Formula & Space group & Case & Functional & Remark & Result & measured \\
\hline
tetragonal PbTiO₃ & - & - & hybrid DFT (HSE06) & - & calculated band-gap energy 3.20 eV & - \\
KNbO3 & Pm-3m & - & DFT (PBE) & - & mean atomic volume 13.0 Å³ per atom & KNbO3 (P4mm): volume 12.98 Å³/atom (diffraction) \\
ordered TiSi₀.₅Ge₀.₅ & Pmmm, no. 47 & - & PBEsol+SOC & - & density of electronic states g(E) within roughly 0.4 eV on either side of the Fermi level 0.667 states/eV per atom & - \\
LiCuF₂ (lithium copper fluoride) & P6₃/mmc, no. 194 & - & PET-MAD-S 1.6 (machine-learned potential) & - & formation energy per atom -2.10 eV/atom & - \\
Al₂Ga₂P₂AsSb & C2, no. 5 & 1 + 1 superlattice & RPBE+D3 & - & CBM effective mass 0.16 m_e & - \\
FeB (iron boride) & Pnma, no. 62 & - & DFT (r2SCAN) & - & density of electronic states g(E) within roughly 0.4 eV on either side of the Fermi level 0.479 states/eV per atom; spin polarization near the Fermi level -42.23 %; maximum spin magnetic moment on a single atom 2.185 Bohr magnetons & ordered moment 1.1 μB (for Fe, 4 K, magnetisation) \\
Li₂TeO₃ & Cc, no. 9 & - & DFT (r2SCAN) & doubtful: it includes the strain energy of another functional's geometry & formation energy per atom -1.70 eV/atom & - \\
NaLiTaNbO₆ & R3, no. 146 & 2 + 2 superlattice & DFT (r2SCAN) & doubtful: it includes the strain energy of another functional's geometry & formation energy per atom -2.80 eV/atom & - \\
PbCl₂ (lead chloride) & - & sheet, two layers, turned 180°, Cl over Cl & DFT (r2SCAN) & - & conduction band minimum below the vacuum level 4.17 eV & - \\
HfTiNb₂C₂N₂ & P3m1, no. 156 & 2 + 2 superlattice & PET-OMAD-S (machine-learned potential) & - & formation energy per atom -1.17 eV/atom & - \\
ordered NbMo₁.₅W₁.₅ & R-3m, no. 166 & 1 + 1 superlattice & DFT-LDA & - & density of electronic states g(E) within roughly 0.4 eV on either side of the Fermi level 0.476 states/eV per atom & - \\
NaLiAs₂Se₄ & Cm, no. 8 & 2 + 2 superlattice & HSE06@PBE & - & calculated band-gap energy 0.81 eV & - \\
Sn₂Pb₂SSe₃ & Pm, no. 6 & 2 + 2 superlattice & rev-vdW-DF2 & - & CBM effective mass 0.21 m_e & - \\
Sb₂TaNbC₄ & P3m1, no. 156 & 1 + 1 superlattice & DFT (PBE) & doubtful: it includes the strain energy of another functional's geometry & formation energy per atom 0.63 eV/atom & - \\
intermetallic PdAuCu₂Sn₄ & P2/m, no. 10 & 1 + 1 superlattice & DFT (PBEsol) & - & mean atomic volume 19.7 Å³ per atom & - \\
SnGeS₂Se₂ & P3m1, no. 156 & 1 + 1 superlattice & hybrid DFT (HSE06) & - & calculated band-gap energy 0.71 eV & - \\
SbBiSeTe2 & - & sheet, two layers, turned 180°, Te over Se & hybrid DFT (HSE06) & doubtful & conduction band minimum below the vacuum level 4.23 eV & - \\
intermetallic Ti₂NiCu & P4/nmm, no. 129 & - & EAM (force field) & - & bulk modulus K 114 GPa & - \\
PtRuNi₂Ge₄ (platinum ruthenium nickel germanide) & Pm, no. 6 & - & DFT (r2SCAN) & - & calculated band-gap energy 0.00 eV & - \\
TaS₂ (tantalum sulfide) & - & sheet, two layers, turned 180°, S over S & r2SCAN+D3(BJ) & - & electron work function 5.12 eV & - \\
PtS₂ (platinum sulfide) & - & sheet & DFT (PBE) & - & conduction band minimum below the vacuum level 4.56 eV & - \\
Pb₂SiGeC₄ & P3m1, no. 156 & 2 + 2 superlattice & DFT (PBE) & - & CBM effective mass 0.07 m_e & - \\
InGaS2 & - & sheet, two layers, turned 180°, S over a hollow & DFT (r2SCAN) & doubtful & conduction band minimum below the vacuum level 4.76 eV & - \\
WSSe & - & sheet, two layers, parallel, S over W & DFT-LDA & doubtful & conduction band minimum below the vacuum level 3.56 eV & - \\